Simulation summary

Compound; Space group; System; Functional; Remark; Result; lab value
MgO; Fm-3m; -; PBE+D3; -; volume 9.6 Å³ per atom; volume 9.35 Å³/atom (300 K, diffraction)
Ga3AlSb4; R3m; +2% uniaxial strain along [0001]; PET-OMat-S (machine-learned potential); -; volume 30.5 Å³ per atom; -
monoclinic ordered CdS₀.₆Se₀.₄; Cm, No. 8; (001) biaxial strain, ε = +3%; RPBE+D3; -; mean electron effective mass 0.10 electron masses; -
hexagonal TiCo; P-6m2, No. 187; -; PBE; -; "density of states within about 0.2 eV of the Fermi level 1.365 states/eV per atom; mean Fermi velocity 2.220 10⁵ m/s"; -
L12 TiPt₃; -; -; SevenNet-0 (machine-learned potential); -; volume 15.4 Å³ per atom; volume 14.80 Å³/atom (diffraction)
Sn₂SO; -; two-dimensional (2D) nanosheet; PBEsol; -; "lattice constant a 3.613 Å; lattice constant b 4.370 Å; mean distance to the nearest neighbour 2.262 Å; height between the outermost atoms 2.774 Å; shortest distance from S to its first shell of neighbours 2.568 Å; longest distance from S to its first shell of neighbours 2.616 Å"; -
orthorhombic CoNi₃Si₈; Cmmm, No. 65; -2% [001] uniaxial strain; CHGNet 0.3.0 (machine-learned potential); -; "energy relative to the unstrained cell 0.727 meV/atom; uniaxial stress, positive in tension -0.902 GPa"; -
wurtzite aluminum arsenide; -; (10-10) biaxial strain, ε = +3.6%; PBEsol; doubtful; static dielectric constant 12.3; unstrained AlAs (zincblende, F-43m): static permittivity 10.1 (300 K)
tetragonal Li₄AgBr₅; I4/mmm, No. 139; 2 GPa; optB88-vdW; -; theoretical smallest direct gap 3.631 eV; -
tetragonal Mo₂Rh₂Cu; I4mm, No. 107; -; PBE; -; volume 14.3 Å³ per atom; -
cubic Na₃PSe₃; P2₁3, No. 198; -; PBE; -; formation energy -0.79 eV per atom; -
In3Ga2N5; Cm; -; LDA; doubtful: the gap is so narrow that the bands may be inverted; hole mass (harmonic mean over directions) 0.113 m_e; -
Pt3PdFe3; R3; on the lattice of Co3PdFe3; PBEsol; -; theoretical band gap 0.00 eV; -
Pb2NbTiO6; P4/mmm; -; SevenNet-0 (machine-learned potential); -; volume 13.3 Å³ per atom; -
monoclinic Nb₃MoS₅Se₃; Pm, No. 6; -; MACE-MPA-0 (machine-learned potential); doubtful: it includes the strain energy of another functional's geometry; formation energy -0.90 eV per atom; -
monoclinic scandium aluminate; C2/m, No. 12; -; MACE-MPA-0 (machine-learned potential); -; lowest optical phonon at the zone centre (negative if imaginary) 102.3 cm⁻¹; -
trigonal ordered HgS₀.₅Te₀.₅; P3m1, No. 156; (0001) biaxial strain, ε = -1%; r2SCAN; -; "lattice constant a 4.384 Å; lattice constant c 14.60 Å; density 7.664 g/cm³; mean distance to the nearest neighbour 2.657 Å; shortest distance from Te to its first shell of neighbours 2.788 Å; longest distance from Te to its first shell of neighbours 2.836 Å"; -
hexagonal ScHf₅; P-62m, No. 189; -; r2SCAN; -; formation energy -0.01 eV per atom; -
HgZnSeTe; R3m; -; PBEsol; -; formation energy -0.30 eV per atom; -
rhombohedral InGaAl₂P₄; R3m, No. 160; (0001) biaxial strain, ε = -3%; GFN1-xTB (tight binding); without LO-TO splitting; highest zone-center phonon frequency 419 cm⁻¹; -
hexagonal cadmium sulfide; P6₃mc, No. 186; at the lattice parameters of CdSe; PBEsol; -; "shear modulus (Hill average) 19.38 GPa; Young's modulus (Hill average) 48.34 GPa; elastic constant C11 59.49 GPa; elastic constant C12 20.90 GPa; elastic constant C13 15.27 GPa"; "unstrained CdS (P63mc): shear modulus 15 GPa, C11 90.7 GPa; unstrained CdS (hexagonal, P63mc): Young's modulus 42 GPa (293 K, polycrystal average from single-crystal data), C12 58.1 GPa (single crystal), C13 47.9 GPa (single crystal, 293 K, ultrasonic)"
tetragonal Cs₂SnBrI₅; I4mm, No. 107; (001) biaxial strain, ε = -1.2%; PET-MAD-S 1.6 (machine-learned potential); -; volume 43.2 Å³ per atom; -
monoclinic ordered Ge₁.₅Si₁.₅N₄; Pm, No. 6; (001) biaxial strain, ε = -0.75%; r2SCAN; -; "longest distance from Si to its first shell of neighbours 1.770 Å; strain normal to the (001) plane 0.567 %"; -
hexagonal Ni₂In; -; -; PBEsol; -; volume 13.7 Å³ per atom; volume 12.97 Å³/atom (diffraction)
Ti2Si; R-3m; -; PBE; -; volume 17.4 Å³ per atom; -
trigonal SnSi₃C₂Ge₂; P3m1, No. 156; -; PBE; -; density of states within about 0.2 eV of the Fermi level 0.196 states/eV per atom; -
monoclinic ordered Ga₀.₈₇₅Al₀.₁₂₅N; Cm, No. 8; -1% [010] uniaxial strain; HSE06@PBE; -; theoretical band gap 3.20 eV; -
orthorhombic NiCoB; Fmmm, No. 69; -; PBE; -; formation energy -0.25 eV per atom; -
MgCdTe2; P3m1; -; LDA; -; volume 32.5 Å³ per atom; -
hcp vanadium; P6₃/mmc, No. 194; -; PBE; -; volume 13.9 Å³ per atom; V (Im-3m): volume 13.72 Å³/atom (diffraction)
BaMnPb2; I4/mmm; -; PET-OMat-S (machine-learned potential); -; formation energy -0.08 eV per atom; -
hexagonal VMoSi; P-62m, No. 189; 3 GPa; r2SCAN; -; density of states within about 0.2 eV of the Fermi level 0.412 states/eV per atom; -